According to AM05, orthorhombic Cu2PtCo3 (space group Amm2) (remark: doubtful: it includes the strain energy of another functional's geometry) has a formation energy of 0.1 eV per atom.
According to r2SCAN+SOC, Mg4PdAu2 (space group R-3m) (remark: doubtful: it includes the strain energy of another functional's geometry) has a formation energy of -0.6 eV per atom.
According to AM05, monoclinic ordered Hg0.6Zn0.4Se (space group Cm) has a formation energy of -0.4 eV per atom.
According to HSE06 hybrid DFT, Nb4Co3Ni3Cu2 (space group Pm) has a formation energy of 0.2 eV per atom.
According to DFT (PBEsol), tetragonal BAl4P4As (space group I-4) has a formation energy of -0.4 eV per atom.
According to MACE-MPA-0 (machine-learned potential), rhombohedral ordered CaNiSi0.75Ge0.25 (space group R3) has a formation energy of -0.5 eV per atom.
According to TM, VGa4 (space group Im-3m) (remark: doubtful: it includes the strain energy of another functional's geometry) has a formation energy of 0.0 eV per atom.
At the HSE06 hybrid DFT level, hexagonal ZrTaSe2 (space group P63/mmc) shows a formation energy of -0.6 eV per atom.
According to MACE-MPA-0 (machine-learned potential), tetragonal SnAg4Au4 (space group I4/mmm) has a formation energy of -0.1 eV per atom.
According to LAK, tetragonal AgHfSi2 (space group P4/nmm) (remark: doubtful: it includes the strain energy of another functional's geometry) has a formation energy of -0.1 eV per atom.
According to DFT-LDA, cubic AlRh4Nb (space group F-43m) has a formation energy of -0.2 eV per atom.
According to SOGGA, SrLi2Ag (space group Cmcm) has a formation energy of -0.1 eV per atom.
According to DFT (PBEsol), cubic Heusler Mn3Ge (remark: doubtful) has a formation energy of -0.2 eV per atom.
At the DFT (PBEsol) level, tetragonal Ag5V2 (space group I4/mmm) shows a formation energy of 0.1 eV per atom.
At the DFT-LDA level, monoclinic GaZnAgS3 (space group Cm) (remark: doubtful: it includes the strain energy of another functional's geometry) shows a formation energy of -0.6 eV per atom.
At the r2SCAN+rVV10 level, V3Al (space group P63/mmc) shows a formation energy of -0.1 eV per atom.
At the vdW-DF-cx level, tetragonal In2Pb3O6 (space group I4/mmm) (remark: doubtful: it includes the strain energy of another functional's geometry) shows a formation energy of -1.2 eV per atom.
At the r2SCAN meta-GGA level, trigonal Ti2SiWC4 (space group P3m1) shows a formation energy of -0.1 eV per atom.
According to r2SCAN meta-GGA, tetragonal BiGd4SbS4 (space group P4/mmm) has a formation energy of -1.5 eV per atom.
According to PET-OMAD-S (machine-learned potential), orthorhombic Ga5Al2N4As3 (space group Imm2) (remark: doubtful: it includes the strain energy of another functional's geometry) has a formation energy of -0.3 eV per atom.
According to rVV10, monoclinic GaAl2Cu3Se6 (space group C2) has a formation energy of -0.4 eV per atom.
At the PET-MAD-S 1.6 (machine-learned potential) level, cubic CaNaSb (space group F-43m) shows a formation energy of -1.0 eV per atom.
At the PET-OMat-S (machine-learned potential) level, tetragonal SnHg3Se2Te2 (space group P4mm) (remark: doubtful: it relaxed to a cell whose proportions differ from the given one's by over 8%) shows a formation energy of -0.1 eV per atom.
In experiments on AgCN (R3m), the formation enthalpy is 146 kJ/mol (298 K, tabulated standard enthalpy). According to r2SCAN+D3(BJ), hexagonal silver(I) cyanide (AgCN) (space group P6mm) (remark: doubtful: it relaxed to a cell whose proportions differ from the given one's by over 8%) has a formation energy of 0.4 eV per atom.
According to DFT-LDA, monoclinic C12H32N2O9 (space group C2) (remark: doubtful: it includes the strain energy of another functional's geometry) has a formation energy of -0.6 eV per atom.
At the DFT-LDA level, Mo3S4Te2 (space group P3m1) (remark: doubtful: it includes the strain energy of another functional's geometry) shows a formation energy of -0.8 eV per atom.
At the PET-OMat-S (machine-learned potential) level, ScIrCoSn (space group F-43m) shows a formation energy of -0.6 eV per atom.
At the HSE06 hybrid DFT level, tetragonal MoBaS4 (space group I41/a) shows a formation energy of -1.0 eV per atom.
Experimentally, ZrSiO4 (zircon, I41/amd) has a formation enthalpy of -2033.4 kJ/mol, or -3.5125 eV/atom (298 K). At the r2SCAN+rVV10 level, rhombohedral zirconium(IV) silicate (ZrSiO4) (space group R-3m) (remark: doubtful: it includes the strain energy of another functional's geometry) shows a formation energy of -2.7 eV per atom.
At the DFT-LDA level, orthorhombic Sn8AuNi (space group C222) (remark: doubtful: it includes the strain energy of another functional's geometry) shows a formation energy of -0.1 eV per atom.
According to MACE-MPA-0 (machine-learned potential), LaScOS2 (space group P4/nmm) has a formation energy of -2.5 eV per atom.
At the RPA@r2SCAN level, Ta5W2 (space group R-3m) shows a formation energy of 0.0 eV per atom.